First-principles data

HfZr₃N₄ (P4/mmm, no. 123)
functional: PBE
lattice constant a: 3.241 Å
lattice constant c: 9.156 Å
density: 8.776 g/cm³
mean distance to the nearest neighbour: 2.273 Å

Sn5Ge6Si3 (R3m), -0.5% biaxial strain in the (0001) plane
functional: PBEsol
lattice constant a: 4.180 Å
lattice constant c: 72.13 Å
density: 5.082 g/cm³
mean distance to the nearest neighbour: 2.508 Å
shortest distance from Sn to its first shell of neighbours: 2.571 Å
longest distance from Sn to its first shell of neighbours: 2.824 Å

W2Mo2S3Se5 (P3m1)
functional: PBE+D3(BJ)
lattice constant a: 3.230 Å
lattice constant c: 25.04 Å
density: 7.712 g/cm³
mean distance to the nearest neighbour: 2.470 Å
shortest distance from W to its first shell of neighbours: 2.416 Å
longest distance from W to its first shell of neighbours: 2.534 Å

monoclinic tungsten(VI) oxide (P2₁/c, no. 14), -2% biaxial strain in the (001) plane
functional: PBEsol
lattice constant a: 7.463 Å
lattice constant b: 7.348 Å
lattice constant c: 7.763 Å
density: 7.237 g/cm³
mean distance to the nearest neighbour: 1.810 Å
shortest distance from O to its first shell of neighbours: 1.777 Å
expt.: WO3 (monoclinic, P21/c): a = 7.297, b = 7.528, c = 7.68 Å (powder, P21/n setting, XRD Rietveld refinement, on the paper's own axes); unstrained WO3 (P21/c): density = 7.27 g/cm³

CaHfO₂Se (Amm2, no. 38), at 10 GPa
functional: PBE
lattice constant a: 5.167 Å
lattice constant b: 5.698 Å
lattice constant c: 5.686 Å
density: 6.538 g/cm³
mean distance to the nearest neighbour: 2.293 Å

SnSi₂O₆ (C222, no. 21), +3% biaxial strain in the (100) plane
functional: PBE
lattice constant a: 5.102 Å
lattice constant b: 9.910 Å
lattice constant c: 6.090 Å
density: 2.921 g/cm³
mean distance to the nearest neighbour: 1.668 Å
shortest distance from O to its first shell of neighbours: 1.626 Å

Gd₃Nd₂Sb₃ (P6₃/mcm, no. 193)
functional: PBE+U
lattice constant a: 9.191 Å
lattice constant c: 6.490 Å

Y₂ScAlO₆ (P6̄m2, no. 187)
functional: PBEsol
lattice constant a: 3.509 Å
lattice constant c: 11.72 Å
density: 4.593 g/cm³
mean distance to the nearest neighbour: 2.007 Å

GeSi₅C₆ (P3m1, no. 156), at 4 GPa
functional: PBE
lattice constant a: 3.102 Å
lattice constant c: 15.23 Å
density: 3.732 g/cm³
mean distance to the nearest neighbour: 1.891 Å
shortest distance from Ge to its first shell of neighbours: 1.926 Å
longest distance from Ge to its first shell of neighbours: 1.989 Å

In6AlAs4Sb3 (Imm2), +0.5% biaxial strain in the (001) plane
functional: LDA
lattice constant a: 4.391 Å
lattice constant b: 4.406 Å
lattice constant c: 42.60 Å
density: 5.563 g/cm³
mean distance to the nearest neighbour: 2.649 Å
shortest distance from In to its first shell of neighbours: 2.635 Å

NiZnZrO₄ (C2, no. 5)
functional: PBE+U
lattice constant a: 8.802 Å
lattice constant b: 9.053 Å
lattice constant c: 8.562 Å
β of the conventional cell: 90.10 °

Al₂Ga₂SiO₈ (C2/m, no. 12), +0.8% uniaxial strain along [100]
functional: PBEsol
lattice constant a: 12.09 Å
lattice constant b: 2.890 Å
lattice constant c: 9.187 Å
density: 4.473 g/cm³
mean distance to the nearest neighbour: 1.816 Å
shortest distance from Al to its first shell of neighbours: 1.856 Å